Calculated properties

HSE run on cristobalite-type NOP (No. 24) finished: formation energy = -1.2 eV per atom; vs observed: NOP (alloy, I-42d): formation enthalpy -371.7 kJ/mol (298 K, high-temperature solution calorimetry in sodium molybdate melt)
r²SCAN run on Al2GaO6Sc (No. 33) finished: formation energy = -3.1 eV per atom
HSE06+D3 run on Ge2SbSe2 (No. 160) finished: formation energy = -0.2 eV per atom
r²SCAN run on C15 ZrFe2 (Fd-3m) finished: formation energy = -0.2 eV per atom; vs observed: formation enthalpy -75 kJ/mol
r²SCAN+rVV10 run on Al11Cu4Mn13Te32 (No. 81) finished: formation energy = -0.5 eV per atom
r²SCAN run on O9S2Sb2 (No. 15) finished: formation energy = -1.4 eV per atom
r²SCAN run on B12Ta3W2 (No. 71) finished: formation energy = -0.5 eV per atom
r²SCAN run on Ag2Hg (Immm) finished: formation energy = 0.0 eV per atom
r²SCAN run on Fe2Pd (I4/mmm) finished: formation energy = 0.0 eV per atom
r²SCAN run on CoFe3Ti4 (No. 229) finished: formation energy = -0.3 eV per atom
HSE run on Be2PoTe (I-42d) finished: formation energy = -0.3 eV per atom
r²SCAN+rVV10 run on I5NbTl2 (No. 123) finished: formation energy = -0.5 eV per atom
r²SCAN+U run on Cu2O(SeO3) (P213) finished: formation energy = -0.9 eV per atom
r²SCANh run on CdSbAs (I212121) finished: formation energy = -0.1 eV per atom
HSE run on Be2S3Zn (No. 44) finished: formation energy = -1.1 eV per atom
r²SCAN run on B2HfO6Sr (No. 148) finished: formation energy = -3.2 eV per atom